First-principles data

At the GGA-PBE level, SnSi$_5$C$_2$ (Cm) (-3% (001) biaxial strain) shows a calculated band gap of 0.00 eV.

According to r2SCAN+D4, InGaP2 (Cm) (+1.5% uniaxial strain along [100]) has a hole mass (harmonic mean over directions) of 0.225 m_e.

According to GGA-PBEsol, Pd$_2$GeSi (Pmc2$_1$) ([001]–[100] shear strain: +3.6%) has a density of states within about 0.2 eV of the Fermi level of 0.284 states/eV per atom, an energy relative to the unstrained cell of 5.181 meV/atom and a shear stress of 3.023 GPa.

At the LDA level, GeSnSeTe (P-6m2) (remark: doubtful: it includes the strain energy of another functional's geometry) shows an energy of formation of -0.07 eV per atom.

According to GGA-PBE, HfCrSb$_2$ (P-3m1) (keeping the TiCrSb$_2$ lattice) has a density of states within about 0.2 eV of the Fermi level of 0.466 states/eV per atom, a mean Fermi velocity of 2.971 10⁵ m/s, a spin polarisation near the Fermi level of -0.62 % and a largest spin moment on one atom of 2.180 μB.

At the GGA-PBEsol level, a free-standing 2D crystal of HfPtSe$_2$Te$_2$ (in-plane strain: +0.75%, biaxial) (remark: doubtful) shows an electron affinity of 4.64 eV.

At the GGA-PBEsol level, TaMo3S6Se2 (Pm) (-2% biaxial strain in the (001) plane) (remark: doubtful) shows a density of states within about 0.4 eV of the Fermi level of 0.275 states/eV per atom.

At the PET-OMat-S (machine-learned potential) level, MnFeNi$_6$ (Fm-3m) (remark: without LO-TO splitting) shows a top optical phonon of 298 cm⁻¹.

At the RPBE level, L12 Ag$_3$In (+1.5% (110) biaxial strain) shows a density of states within about 0.2 eV of the Fermi level of 0.288 states/eV per atom and a mean Fermi velocity of 12.32 10⁵ m/s.

At the GGA-PBE level, YF3 (Pnma) shows a lattice constant a of 6.193 Å, a lattice constant b of 6.921 Å, a lattice constant c of 4.821 Å, a density of 4.689 g/cm³, a mean distance to the nearest neighbour of 2.247 Å and a shortest distance from Y to its first shell of neighbours of 2.186 Å. Measurements on it find a = 6.354, b = 6.854, c = 4.395 Å (diffraction, on the paper's own axes) and a density of 5.069 g/cm³.

At the GGA-PBE level, gold (remark: doubtful) shows a volume of 18.2 Å³ per atom. Experimentally, it has a volume of 16.88 Å³/atom (293 K, diffraction).

According to PET-OMat-S (machine-learned potential), Nb$_3$Co$_3$Ge$_2$Si (P-62m) has an elastic constant C44 of 120.0 GPa, a Poisson's ratio (Hill average) of 0.301, a longitudinal speed of sound in a polycrystal of 6.070 km/s, a transverse speed of sound in a polycrystal of 3.238 km/s and an elastic Debye temperature of 445.7 K.